{"formula": "orthorhombic nickel sulphate", "sg": "Cmcm, No. 63", "xc": "r²SCAN+D4", "calculated electronic band gap [eV]": 2.72}
{"formula": "rynersonite (calcium metatantalate)", "lab value": "a = 11.068, b = 7.505, c = 5.378 Å (diffraction, on the paper's own axes)", "xc": "LDA", "a [angstrom]": 10.984, "b lattice parameter [angstrom]": 7.425, "unit-cell edge length c [angstrom]": 5.262}
{"formula": "cubic PdErSb", "sg": "F-43m, No. 216", "xc": "MS2", "single-crystal elastic constant C33 [GPa]": 166, "single-crystal elastic constant C44 [GPa]": 55.7, "single-crystal elastic constant C66 [GPa]": 55.7}
{"formula": "tetragonal Zn3P2S8", "sg": "P-4n2, No. 118", "xc": "optB88-vdW", "heat of formation [eV atom⁻¹]": -0.51}
{"formula": "Tl2Te3", "sg": "Cc", "case": "on the r2SCAN+rVV10 structure", "lab value": "Tl2Te3 (C2/c): band gap = 0.7 eV (single crystal, conductivity and Hall effect)", "xc": "evGW0", "calculated smallest valence-to-conduction band separation at the same k-point [eV]": 1.18}
{"formula": "orthorhombic nickel orthovanadate", "sg": "Cmce, No. 64", "xc": "B3LYP", "shear modulus of a randomly oriented polycrystal [GPa]": 68.2, "Young's modulus (isotropic average) [GPa]": 175, "isotropic Poisson's ratio": 0.281, "single-crystal elastic constant C11 [GPa]": 210, "single-crystal elastic constant C12 [GPa]": 81.0, "single-crystal elastic constant C13 [GPa]": 87.9}
{"formula": "monoclinic copper germanium sulfide", "lab value": "Debye temperature = 254 K (300 K)", "xc": "r²SCANh", "Debye temperature [K]": 364}
{"formula": "NaCl-type lithium hydride", "case": "r2SCAN-optimized structure", "xc": "HISS", "calculated electronic band gap [eV]": 4.60}